DFT results

compound  space group  system  method  remark  result  measured
As2LaRh2  P4/nmm, #129  +1.5% (001) biaxial strain  DFT-r2SCAN  -  relative change in the (001) interplanar spacing -1.705 %  -
CaO3Zr  Cm, #8  (010) plane strained biaxially by -2.4%, remaining dimensions unchanged  DFT-PBE  -  E(ε) − E(0) 13.06 meV/atom; avg. in-plane stress (+ = tension) -6.677 GPa  -
C5Si4Sn  P3m1, #156  -  DFT-PBE  -  conduction-band effective mass 0.33 mₑ  -
La2Na2O10Si3  I4/mmm, #139  -0.8% (001) biaxial strain  PET-OMAD-S (machine-learned potential)  -  atomic volume 10.7 Å3/atom  -
CsF2K  P4/mmm, #123  -  HSE06@PBE  -  computed band gap 6.92 eV  -
HfO8Si2Ti  Immm, #71  -  DFT-PBE  without LO-TO splitting  maximum zone-center phonon frequency (no LO-TO splitting) 845 cm⁻¹  -
BiInN4Sc2  P4/mmm, #123  -1% (001) biaxial strain  DFT-PBEsol  -  lattice parameter a 4.629 Å; lattice parameter c 4.753 Å; crystal density 7.659 g/cm3; nearest-neighbor distance averaged over all atoms 2.315 Å; shortest Sc–neighbor distance in the first coordination shell 2.315 Å; d_max from Sc to its first coordination shell 2.376 Å  -
HfO6PbSnSr  Pmmm, #47  -  HSE06@PBE  -  computed minimum direct band gap 4.594 eV  -
Ag5Cl2PS4  Amm2, #38  +0.8% (010) biaxial strain  HSE06@PBE  -  computed band gap 2.46 eV  unstrained Ag5Cl2PS4 (Amm2): band gap 2.71 eV (powder, UV-vis-NIR diffuse reflectance)
Cd2Zn3Se4Te  Imm2  -3% biaxial strain in the (001) plane  revPBE  -  conduction-band effective mass 0.07 mₑ  -
O7RuSr3Zr  I4mm, #107  -  AM05  doubtful: the run may have ended in a false, metastable or unconverged electronic or spin state  net spin moment 0.00 μB per atom  -
Co3GeNi3Si2  Pm, #6  -  DFT (LDA)  -  average DOS within approximately ±0.2 eV of the Fermi level 0.925 states/eV per atom; degree of spin polarisation around E_F -24.73 %; largest local spin magnetic moment μ_spin 0.508 μB  -
Mo2NbSe8W  Pmm2, #25  -1.5% (010) biaxial strain  GFN1-xTB (tight binding)  doubtful: it relaxed to a cell whose proportions differ from the given one's by over 8%  average DOS within approximately ±0.4 eV of the Fermi level 0.402 states/eV per atom; E(ε) − E(0) 4.138 meV/atom; avg. in-plane stress (+ = tension) -2.449 GPa  -
SeTeZn2  P-4m2, #115  uniaxial strain ∥ [110]: -1%  PET-MAD-S 1.6+D3(BJ) (machine-learned potential)  -  atomic volume 25.0 Å3/atom  -
BrRb  Fm-3m, #225  using the RbCl cell parameters  GW (G0W0@PBE)  -  computed minimum direct band gap 7.124 eV  unstrained BrRb (NaCl structure, Fm-3m): band gap 7.2 eV
ZrMo2O8  -  sheet, +2% biaxial strain in its plane  DFT (LDA)  -  electron affinity χ 5.78 eV  -
GaN  P63/mmc, #194  -  DFT-PBEsol  -  atomic volume 9.8 Å3/atom  GaN (P63mc): volume 11.52 Å³/atom (diffraction)
cubic perovskite BaO3Zr  -  uniaxial strain ∥ [001]: +2.25%  rigid-ion Morse (force field)  -  atomic volume 15.0 Å3/atom  unstrained BaO3Zr (Pm-3m): volume 14.73 Å³/atom (diffraction)
GeSi7  R3m, #160  -1.6% (0001) biaxial strain  DFT-PBEsol  -  atomic volume 19.8 Å3/atom  -
C2GePb3  P3m1, #156  +0.75% (0001) biaxial strain  MACE-MPA-0 (machine-learned potential)  -  E(ε) − E(0) 0.445 meV/atom; avg. in-plane stress (+ = tension) 0.419 GPa  -
Bi2Sb  C2/m  +2% uniaxial strain along [001], other dimensions held  DFT-PBEsol  -  computed band gap 0.00 eV  -
LiS2Sb  Pmmm, #47  2 GPa  DFT-PBEsol  -  lattice parameter a 3.411 Å; lattice parameter b 3.552 Å; lattice parameter c 6.944 Å; crystal density 3.806 g/cm3; nearest-neighbor distance averaged over all atoms 2.410 Å; shortest Li–neighbor distance in the first coordination shell 2.361 Å  -
Co2IrNi  P3m1, #156  -  PET-OMat-S (machine-learned potential)  -  lowest zone-center optical phonon frequency (negative if imaginary) 46.61 cm⁻¹  -
BiCuOSe  P4/nmm, #129  4 GPa  PET-OMat-S+D3(BJ) (machine-learned potential)  -  lowest zone-center optical phonon frequency (negative if imaginary) 65.15 cm⁻¹  -
B4GeZn  Pmmm, #47  using the ZnB4Pb cell parameters  DFT-r2SCAN  -  average DOS within approximately ±0.2 eV of the Fermi level 0.271 states/eV per atom  -
GaGe2SbTe5  P3m1, #156  uniaxial strain ∥ [0001]: -1.2%  rev-vdW-DF2  -  mean transverse strain ε_trans 0.366 %  -
ZnTe  F-43m  +0.5% biaxial strain in the (001) plane  HSE06@PBE  -  computed band gap 1.85 eV  unstrained ZnTe (F-43m): band gap 2.26 eV
C3CrNbTa  I4mm, #107  -  SevenNet-l3i5 (machine-learned potential)  without LO-TO splitting  maximum zone-center phonon frequency (no LO-TO splitting) 765 cm⁻¹  -
HfSe4Zr  Pc, #7  +2% (010) biaxial strain  DFT-PBE  -  atomic volume 23.9 Å3/atom  -
ReS3TeZr  P3m1, #156  +1.2% (0001) biaxial strain  PBE+D3(BJ)  -  atomic volume 21.1 Å3/atom  -
Hf2ZrTiO8  Pmm2  +2% biaxial strain in the (001) plane, other dimensions held  DFT-PBEsol  -  computed minimum direct band gap 3.377 eV  -
CdZnSe2  P63mc  -  LDA+U  -  conduction-band effective mass 0.06 mₑ  -